Computed values

Task: estimate the PBEsol result for Co3Ge2Se2 (space group R-3m).
Answer: cell volume per atom 14 Å3/atom

In experiments on La2O3 (P-3m1), the electronic permittivity is 4 (from refractive index squared).
Q: What does PBE give for hexagonal La2O3 (space group P-3m1)?
A: The lowest zone-center optical phonon frequency (negative if imaginary) is 97.69 cm^-1 and the average ε∞ is 4.752.

Experiment gives Si (diamond, Fd-3m) a smallest direct gap of 3.4 eV (approximate).
Task: estimate the PBE0 result for 4H-Si.
Answer: computed smallest direct gap 2.715 eV

Task: estimate the r²SCAN+rVV10 result for Pb2Si3C4Ge (space group P3m1) (+1.5% (0001) biaxial strain).
Answer: density of electronic states g(E) within roughly 0.2 eV on either side of the Fermi level 0.155 states/eV per atom

In experiments on unstrained PtBi2 (trigonal layered, P31m), the band gap is 0 eV (metallic, no gap).
Q: What does PBE give for γ-PtBi2 (-1% (0001) biaxial strain)?
A: The computed energy gap is 0.0 eV.

Task: estimate the PBE result for zinc blende GaSb (space group F-43m) (ε_[001] = +1.6%, uniaxial).
Answer: lowest zone-center optical phonon frequency (negative if imaginary) 210.8 cm^-1

Q: What does PBEsol give for Cu2GaAlS4 (space group I-4) (lattice fixed to that of Cu2GaAlSe4)?
A: The average distance from each atom to its closest neighbor is 2.388 Å and the mean distance d_avg of the 4 nearest atoms from the S site is 2.406 Å.

Task: estimate the PBE result for SnGe4O5 (space group I4/mmm).
Answer: formation energy per atom -0.9 eV atom⁻¹

Task: estimate the PBEsol result for Nb2C (space group P-3m1) (lattice fixed to that of Sc2C).
Answer: average distance from each atom to its closest neighbor 2.243 Å and mean distance d_avg of the 3 nearest atoms from the Nb site 2.243 Å

Task: estimate the PBEsol result for CoRh (space group Cmcm) (remark: not the ground state).
Answer: bulk modulus K 233 GPa

Task: estimate the B3LYP result for Hg3STe2 (space group I-4m2) (remark: doubtful: the k-mesh, or the interpolation on it, may be too coarse).
Answer: computed smallest direct gap 0.352 eV

Q: What does PBEsol give for W2HfCN2 (space group I4/mmm)?
A: The density of electronic states g(E) within roughly 0.2 eV on either side of the Fermi level is 0.465 states/eV per atom.

Q: What does PET-OMat-S (machine-learned potential) give for hcp Ir (remark: without LO-TO splitting)?
A: The highest Γ-point phonon frequency is 194 cm^-1.

Q: What does PBEsol give for MgPb (space group Pmma) (+3% (001) biaxial strain)?
A: The lattice constant a is 5.494 Å, the b-axis length is 3.651 Å, the lattice constant c is 5.136 Å, the mass density is 7.463 g/cm³, the average distance from each atom to its closest neighbor is 3.150 Å and the shortest Mg–neighbor distance in the first coordination shell is 3.150 Å.

Q: What does PBE give for SmLa2Co11 (space group Immm)?
A: The cell volume per atom is 16 Å3/atom.

Task: estimate the PBEsol result for Pb2ZrSnO6 (space group I4mm).
Answer: total-energy difference E − E(ordered Pmm2) -14.57 meV per atom

As measured, unstrained AlN (P63mc) has a volume of 10.43 Å³/atom (diffraction).
Task: estimate the MEAM (force field) result for rock salt AlN (ε_[111] = +2%, uniaxial).
Answer: cell volume per atom 9 Å3/atom

Q: What does PBE give for LaYAlGaO6 (space group R3) (+3% (0001) biaxial strain)?
A: The perpendicular strain ε⊥ along the (0001) normal is -1.593 %.

Q: What does MS2 give for Ge3Si (space group P6_3mc) (remark: doubtful: it includes the strain energy of another functional's geometry)?
A: The formation energy per atom is 0.0 eV atom⁻¹.

Q: What does MACE-MPA-0 (machine-learned potential) give for Ba3Hf2ZrO9 (space group P-3m1)?
A: The formation energy per atom is -3.5 eV atom⁻¹.

Q: What does PBE give for Ca2TiRuO6 (space group P4/mmm)?
A: The net magnetization is 0.0 μB/atom.

Q: What does r2SCAN give for InAl3P2As2 (space group Pmm2) (uniaxially strained by +1.6% along [100], zero transverse strain)?
A: The mh* (harmonic average over directions) is 0.282 m_0, the strain energy per atom is 2.595 meV per atom and the longitudinal stress in uniaxial tension (+) or compression (−) is 2.253 GPa.

Q: What does PBE+D3(BJ) give for Mo3ReS4Se4 (space group P3m1) (+2% (0001) biaxial strain)?
A: The strain energy per atom is 8.194 meV per atom and the average in-plane stress (tensile positive) is 3.578 GPa.

Task: estimate the LDA result for L12 TaIr3 (space group Pm-3m).
Answer: density of electronic states g(E) within roughly 0.2 eV on either side of the Fermi level 0.360 states/eV per atom and mean Fermi velocity ⟨vF⟩ 6.225 10⁵ m/s